DFT results

With HSE, we obtain for orthorhombic NaLaC2O6 (space group Pmc2_1, #26) an electronic part of the relative permittivity (εel) of 2.79, a real part of the refractive index of 1.67, a birefringence of 0.127, a sub-bandgap reflectance of 0.063 and an electronic polarizability volume of 10.7 Å³ per formula unit.

With HSE, we obtain for triclinic Y13La3O24 (space group P1, #1) an electronic part of the relative permittivity (εel) of 3.60, a real part of the refractive index of 1.90, a birefringence of 0.001, a sub-bandgap reflectance of 0.096 and an electronic polarizability volume of 68.9 Å³ per formula unit.

In the lab, CaCO3 (Pnma) shows a refractive index of 1.633 (aragonite, single crystal, at 589 nm, mean of principal indices) and a size of the birefringence of 0.155 (aragonite, at 589 nm, biaxial, gamma minus alpha). In the lab, CaCO3 (R-3c) shows an electronic permittivity of 2.63 (in the basal plane, infrared reflectance). With HSE, we obtain for aragonite CaCO3 (space group Pnma, #62) an electronic part of the relative permittivity (εel) of 2.67, a real part of the refractive index of 1.63, a birefringence of 0.150, a sub-bandgap reflectance of 0.058 and an electronic polarizability volume of 4.79 Å³ per formula unit.

With HSE, we obtain for trigonal MnAg2F6 (space group P-3, #147) an electronic part of the relative permittivity (εel) of 3.32, a real part of the refractive index of 1.82, a birefringence of 0.017, a sub-bandgap reflectance of 0.085 and an electronic polarizability volume of 12.2 Å³ per formula unit.

Calculations on triclinic AlCuCOCl4 (space group P-1, #2) with r2SCAN and r2SCAN+rVV10 yield an electronic part of the relative permittivity (εel) of 2.71, an ε0 − ε∞ of 1.47, a real part of the refractive index of 1.65, a birefringence of 0.054, a sub-bandgap reflectance of 0.060 and an electronic polarizability volume of 15.7 Å³ per formula unit.

Measurements on Al2O3 (corundum, R-3c) find a size of the birefringence of 0.008 (ruby and sapphire varieties). Measurements on Al2O3 (phase not stated) find a refractive index of 1.76 (mean index). Measurements on Al2O3 (sapphire, R-3c) find an electronic permittivity of 3.071 (single crystal, extrapolated from visible refractive index, refractive index dispersion). Calculations on Al2O3 (space group C2/m) with r²SCAN yield an electronic part of the relative permittivity (εel) of 2.98, an ε0 − ε∞ of 5.44, a real part of the refractive index of 1.73, a birefringence of 0.009, a sub-bandgap reflectance of 0.071 and an electronic polarizability volume of 4.37 Å³ per formula unit.

Calculations on trigonal Ga3Pb3SbSi2O14 (space group P321, #150) with r²SCAN (remark: has imaginary modes) yield an electronic part of the relative permittivity (εel) of 3.93, a real part of the refractive index of 1.98, a birefringence of 0.016, a sub-bandgap reflectance of 0.109, an electronic polarizability volume of 36.4 Å³ per formula unit and a maximum polar-mode LO frequency ωLO of 1006 cm-1.

Calculations on Ag3MnF7 (space group Cm) with HSE yield an electronic part of the relative permittivity (εel) of 4.86, a real part of the refractive index of 2.20, a birefringence of 1.308, a sub-bandgap reflectance of 0.141 and an electronic polarizability volume of 20.5 Å³ per formula unit.

Calculations on tetragonal Hg2GeSe4 (space group I-4, #82) with r2SCAN and r2SCAN+rVV10 yield an electronic part of the relative permittivity (εel) of 9.42, an ε0 − ε∞ of 7.77, a real part of the refractive index of 3.07, a birefringence of 0.113, a sub-bandgap reflectance of 0.259 and an electronic polarizability volume of 32.5 Å³ per formula unit.

Calculations on trigonal Hf2SeS3 (space group P-3m1, #164) with r2SCAN and r2SCAN+rVV10 yield an electronic part of the relative permittivity (εel) of 8.00, an ε0 − ε∞ of 18.8, a real part of the refractive index of 2.83, a birefringence of 0.829, a sub-bandgap reflectance of 0.228 and an electronic polarizability volume of 23.2 Å³ per formula unit.

With HSE, we obtain for orthorhombic CsLi2N3H6 (space group Cmcm, #63) an electronic part of the relative permittivity (εel) of 2.69, a real part of the refractive index of 1.64, a birefringence of 0.100, a sub-bandgap reflectance of 0.059 and an electronic polarizability volume of 10.9 Å³ per formula unit.

With r2SCAN and r2SCAN+rVV10, we obtain for orthorhombic MgCaSrSbAs (space group Cmc2_1, #36) an electronic part of the relative permittivity (εel) of 8.32, an ε0 − ε∞ of 7.41, a real part of the refractive index of 2.88, a birefringence of 0.057, a sub-bandgap reflectance of 0.235 and an electronic polarizability volume of 24.1 Å³ per formula unit.

Calculations on monoclinic PdSrBaO3 (space group C2/m, #12) with HSE yield an electronic part of the relative permittivity (εel) of 4.68, a real part of the refractive index of 2.16, a birefringence of 0.234, a sub-bandgap reflectance of 0.135 and an electronic polarizability volume of 12.8 Å³ per formula unit.

In experiments on KH (Fm-3m), the refractive index is 1.453 (cubic, at 589 nm). Calculations on NaCl-type KH with r²SCAN yield an electronic part of the relative permittivity (εel) of 2.57, an ε0 − ε∞ of 4.54, a real part of the refractive index of 1.60, a birefringence of 0.000, a sub-bandgap reflectance of 0.054 and an electronic polarizability volume of 3.72 Å³ per formula unit.

With HSE, we obtain for LiLa2RuO6 (space group P21/c) an electronic part of the relative permittivity (εel) of 5.06, a real part of the refractive index of 2.25, a birefringence of 0.039, a sub-bandgap reflectance of 0.148 and an electronic polarizability volume of 16.9 Å³ per formula unit.

Calculations on orthorhombic IrBiY2O8 (space group Cmmm, #65) with r2SCAN and HSE06 yield an electronic part of the relative permittivity (εel) of 5.78, an ε0 − ε∞ of 12.5, a real part of the refractive index of 2.41, a birefringence of 0.763, a sub-bandgap reflectance of 0.170 and an electronic polarizability volume of 24.1 Å³ per formula unit.